PBEsol+D3(BJ) predicts that SnSiO4 [Cmmm] has a calculated band gap of 1.8 eV. HSE gives a (0001) slab of hexagonal-diamond Ge [#194] (hydrogen-terminated film, 6.7 Å thick) a calculated band gap of 1.1 eV. GGA-PBE predicts that a (110) slab of HfN3NbZr [#107] (film thickness 6.7 Å) has a calculated band gap of 0.0 eV. PW91 predicts that the (11-20) surface of InGaBP3 [P3m1] (3.7 Å film) has a calculated band gap of 1.7 eV. In experiments on Te (P3121), the band gap is 0.34 eV (hexagonal). HSEsol gives trigonal Te [P3121] a calculated band gap of 0.5 eV. HSE06@PBE gives a sheet of Sn2SSe3 [Pc] (2 layers) a calculated band gap of 1.5 eV. When bulk As2BaCd2 (P-3m1) is measured, the band gap is 0.73 eV (powder, photoluminescence). GGA-PBEsol predicts that a (10-11) slab of CaAl2Si2-type As2BaCd2 (film thickness 13.9 Å) has a calculated band gap of 0.4 eV. Experiment gives bulk B2Mo (hexagonal, P6/mmm) a band gap of 0 eV (metallic, no gap). LDA gives a (10-11) slab of α-B2Mo (film thickness 8.2 Å) a calculated band gap of 0.0 eV. LDA gives a 2D sheet of MgSiTe3 [#160] (1-layer) a calculated band gap of 0.0 eV. GGA-PBEsol predicts that a 2D sheet of HSi3 [#164] (2L) has a calculated band gap of 0.8 eV. PBE0@PBE gives a (11-20) slab of AlGaN2 [#156] (film thickness 6.3 Å) a calculated band gap of 4.3 eV. In experiments on HfO4Ti (orthorhombic, Pbcn), the optical gap is 3.42 eV (film, annealed, indirect allowed transition, XPS Hf:Ti 0.38:0.62, optical absorption). HSE gives HfO4Ti [#119] a calculated band gap of 3.7 eV. GW (G0W0 from PBE) gives Ge2MgO6Zn [#146] a calculated band gap of 5.1 eV. When bulk PbSe (phase not stated) is measured, the band gap is 0.27 eV (bulk). HSE06@PBE gives a 2D sheet of PbSe [#63] (2L) a calculated band gap of 1.6 eV. PW91 predicts that L12 FeNi3 has a calculated band gap of 0.0 eV. In experiments on bulk SiO2 (hexagonal, P3121), the band gap is 8.9 eV (direct). HSE06@PBE predicts that the (0001) surface of alpha-quartz SiO2 [P3121] (5.4 Å film) has a calculated band gap of 5.4 eV. When bulk ZnO (zinc blende, F-43m) is measured, the band gap is 3.27 eV. HSE06@PBE gives the (110) surface of ZnO [F-43m] (6.5 Å film) a calculated band gap of 3.0 eV. GGA-PBEsol gives a (010) slab of HfNa2O4Zn [#12] (film thickness 6.3 Å) a calculated band gap of 2.3 eV. Experiment gives In (I4/mmm) a band gap of 0 eV (a metal, no gap). r2SCAN+D4 predicts that body-centered tetragonal In has a calculated band gap of 0.0 eV. HSE06@PBE gives CaMgGe [F-43m] a calculated band gap of 1.1 eV. r²SCAN predicts that HfIn2O7Si [#8] has a calculated band gap of 3.4 eV. GGA-PBE gives a (010) slab of La4OS5 [#8] (film thickness 4.3 Å) a calculated band gap of 2.4 eV. GGA-PBEsol gives a (110) slab of Ge2MoSi2W [#12] (film thickness 6.0 Å) a calculated band gap of 0.0 eV. GGA-PBE predicts that the (111) surface of NiSi2 [Fm-3m] (15.6 Å film) has a calculated band gap of 0.0 eV. In experiments on bulk CuSe2 (Pa-3), the band gap is 0 eV (a metal, no gap). revPBE gives the (100) surface of CuSe2 [Pnnm] (7.6 Å film) a calculated band gap of 0.0 eV. r2SCAN+rVV10 predicts that NiPtRu2 [#12] has a calculated band gap of 0.0 eV. HSE06@PBE gives Al2AsSb [#115] a calculated band gap of 1.3 eV. HSE06@PBE gives a (010) slab of BeCd4Se2Te3 [#8] (film thickness 4.3 Å) a calculated band gap of 2.9 eV. r2SCAN+D3(BJ) predicts that the (100) surface of GaAl2P3 [I-4m2] (7.8 Å film) has a calculated band gap of 1.7 eV. HSE03 gives GeO4Si [#20] a calculated band gap of 6.2 eV. GGA-PBEsol gives BrZr [#166] a calculated band gap of 0.0 eV. GGA-PBEsol gives a film with its surfaces parallel to the (111) planes of Ni (thickness of about 10 Å, with substitution of the outermost Ni by Fe) a calculated band gap of 0.0 eV.